Computed values

SevenNet-l3i5 (machine-learned potential) run on Sr2AsCl (space group R-3m) finished: formation energy per atom = -1.7 eV atom⁻¹
SOGGA run on InGa3P4 (space group P3m1, trigonal) (remark: doubtful: it includes the strain energy of another functional's geometry) finished: formation energy per atom = -0.3 eV atom⁻¹
OFR2 run on InCuSb (space group F-43m, cubic) finished: formation energy per atom = 0.0 eV atom⁻¹
r²SCAN run on wolframite-type FeVO4 (space group P2/c, monoclinic) finished: formation energy per atom = -2.2 eV atom⁻¹; vs observed: FeVO4 (P-1): formation enthalpy -277.72 kcal/mol (298 K)
HSE run on Pt2Al3 (space group P-3m1, trigonal) (remark: doubtful: it includes the strain energy of another functional's geometry) finished: formation energy per atom = -1.2 eV atom⁻¹; vs observed: formation enthalpy -0.9846 eV/atom (quoted from the de Boer and Pretorius compilations)
r²SCAN run on Sr2HgAsSb (space group Cmc21) finished: formation energy per atom = -1.0 eV atom⁻¹
r²SCAN run on Ca2ZnGe (space group Fm-3m) finished: formation energy per atom = -0.5 eV atom⁻¹
vdW-DF2 run on CaYLi2Ga2 (space group P-3m1, trigonal) (remark: doubtful: it includes the strain energy of another functional's geometry) finished: formation energy per atom = -0.4 eV atom⁻¹
BEEF-vdW run on La4Ni8AgAuSb6 (space group I-42m) (remark: doubtful: it includes the strain energy of another functional's geometry) finished: formation energy per atom = -0.6 eV atom⁻¹
r²SCAN run on Sr2SnPtO6 (space group Fm-3m, cubic) finished: formation energy per atom = -2.0 eV atom⁻¹
r²SCAN run on MnSn (space group C2/m, monoclinic) finished: formation energy per atom = 0.0 eV atom⁻¹
PET-OMat-S (machine-learned potential) run on Y2IrNi3 (space group R-3m, rhombohedral) finished: formation energy per atom = -0.6 eV atom⁻¹